Calculated properties

Calculations on a cubic Co2 Fe1 Si1(211) slab in Fm-3m, no. 225 with r²SCAN yield a surface energy of 2.7 J m⁻².

With r²SCAN, we obtain for stannite-type CuZn2GaS4 (temperature: 300) a lattice contribution to the c-axis thermal conductivity at 300 K from Boltzmann transport theory at the r2SCAN level of 15.86 W/(m K).

Calculations on MoO3 in R3c with r2SCAN+rVV10 yield a computed energy gap of 2.9 eV. Experimentally, MoO3 (orthorhombic alpha-MoO3, Pnma) has a band gap of 3.2 eV.

With an independent-particle absorption spectrum (r2SCAN, shifted to HSE06's gap), we obtain for trigonal As8 Cl8 F1 Ga8 Ge2 H9 in P3m1, no. 156 a computed offset of the absorption edge above E_g of 0.44 eV, a double refraction for 589 nm light of 0.740 and a real refractive index (589 nm) of 2.60.

Calculations on monoclinic bismuth niobate in P2/c, no. 13 with r2SCAN+rVV10 yield an enthalpy of formation of -2.3 eV atom⁻¹.

With HSE06+D3, we obtain for tetragonal Ag1 Al2 Li1 S4 in I-4, no. 82 a magnetization M of 0.0 μ_B/atom.

Calculations on a triclinic B1 N2 O6 P3(10-1) slab in P1, no. 1 with r²SCAN (remark: may be polar) yield a surface energy of 1.2 J m⁻².

With r2SCAN+U, we obtain for monoclinic Ag4 Cr3 Fe2 Li3 O16 in Cm, no. 8 (remark: the magnetic order is undecided) a largest local moment of 3.76 μB, a net magnetization of 0.04 T and a ferromagnetic stabilization energy relative to the lowest competing magnetic order of -152.2 meV per magnetic atom.